VMo3N4 (P-3m1) by MACE-MPA-0 (machine-learned potential) => formation energy from the elements -0.57 eV atom⁻¹
ZrNbCSi (R3m, rhombohedral) by PET-OMat-S (machine-learned potential) => formation energy from the elements -0.58 eV atom⁻¹
zinc-blende magnesium selenide (F-43m, cubic) by PET-MAD-S 1.6 (machine-learned potential) => formation energy from the elements -1.47 eV atom⁻¹; vs experiment: MgSe (Fm-3m): formation enthalpy = -293 kJ/mol, or -1.52 eV/atom (powder, tabulated experimental enthalpy)
HfZr2N3 (C2/m, monoclinic) by GGA-PBEsol => formation energy from the elements -1.98 eV atom⁻¹
TlO4F (F-43m) by SevenNet-l3i5 (machine-learned potential) => formation energy from the elements 0.88 eV atom⁻¹
WSiC2 (P-4m2, tetragonal) by r²SCAN => formation energy from the elements 0.42 eV atom⁻¹
SiNbCN (R3m, rhombohedral) by GGA-PBE (remark: doubtful: it includes the strain energy of another functional's geometry) => formation energy from the elements -0.29 eV atom⁻¹
BC2N (Pmm2, orthorhombic) by r²SCAN (remark: doubtful: it includes the strain energy of another functional's geometry) => formation energy from the elements -0.20 eV atom⁻¹
MgSnO2 (P4mm) by PBEsol+D3(BJ) => formation energy from the elements -1.85 eV atom⁻¹
Ga2Al2N3P (Pm, monoclinic) by WC (remark: doubtful: it includes the strain energy of another functional's geometry) => formation energy from the elements -0.67 eV atom⁻¹
YSc4N5 (Immm, orthorhombic) by LDA (remark: doubtful: it includes the strain energy of another functional's geometry) => formation energy from the elements -2.30 eV atom⁻¹
ordered Zn0.5Cd0.5O (P4/mmm, tetragonal) by PW91 (remark: doubtful: it includes the strain energy of another functional's geometry) => formation energy from the elements -1.07 eV atom⁻¹
Nb6CN2 (P-31m, trigonal), P-31m atomic arrangement with 33% mixed pairs by LDA (remark: doubtful: it includes the strain energy of another functional's geometry) => formation energy from the elements -1.11 eV atom⁻¹
Ag2Cu2TeO6 (C2/m) by GGA-PBEsol (remark: doubtful) => formation energy from the elements -0.58 eV atom⁻¹
Mg2LiGe (F-43m, cubic) by GGA-PBE => formation energy from the elements -0.13 eV atom⁻¹
SrNi3Ge2 (P6_3/mmc, hexagonal) by GGA-PBE => formation energy from the elements -0.45 eV atom⁻¹
SnGeSi4 (P3m1, trigonal) by LAK => formation energy from the elements 0.14 eV atom⁻¹
Fe3ZnC (Pm-3m, cubic) by SevenNet-l3i5 (machine-learned potential) => formation energy from the elements -0.07 eV atom⁻¹
ordered Zr0.5Ti0.5Ge (P-6m2, hexagonal), initialized in the P-6m2 phase by GGA-PBE => formation energy from the elements -0.61 eV atom⁻¹
HfNb3O8 (Cm, monoclinic) by r²SCAN (remark: doubtful: it includes the strain energy of another functional's geometry) => formation energy from the elements -2.83 eV atom⁻¹
Ir2Si3 (P-3m1, trigonal) by SevenNet-l3i5 (machine-learned potential) => formation energy from the elements -0.49 eV atom⁻¹
L12 Ni3Pd (Pm-3m), spins ferromagnetic by r²SCAN => formation energy from the elements 0.03 eV atom⁻¹
Ta2Rh (I4/mcm) by BLYP => formation energy from the elements -0.31 eV atom⁻¹
ordered Na0.5Li0.5TaO3 (R3, rhombohedral) by SevenNet-l3i5 (machine-learned potential) => formation energy from the elements -2.65 eV atom⁻¹
LuPtBi (P-43m) by optB86b-vdW (remark: doubtful: it includes the strain energy of another functional's geometry) => formation energy from the elements -0.77 eV atom⁻¹
SbCoNi2O6 (R3, rhombohedral) by PBE+U => formation energy from the elements -1.45 eV atom⁻¹
ordered Sc0.25Al0.75N (P3m1, trigonal) by PET-OMat-S+D3(BJ) (machine-learned potential) => formation energy from the elements -1.54 eV atom⁻¹
Ba2RuTaO6 (Fm-3m, cubic) by GGA-PBE (remark: doubtful: it includes the strain energy of another functional's geometry) => formation energy from the elements -2.48 eV atom⁻¹
Li3CoB3O7 (P-1, triclinic) by PBE+U => formation energy from the elements -2.52 eV atom⁻¹
AuBiS4 (P2/m, monoclinic) by SevenNet-l3i5 (machine-learned potential) => formation energy from the elements -0.09 eV atom⁻¹
TiSSe (R3m) by optB88-vdW (remark: doubtful: it includes the strain energy of another functional's geometry) => formation energy from the elements -1.21 eV atom⁻¹
SrPd2Ge2 (I4/mmm, tetragonal) by MS2 => formation energy from the elements -0.73 eV atom⁻¹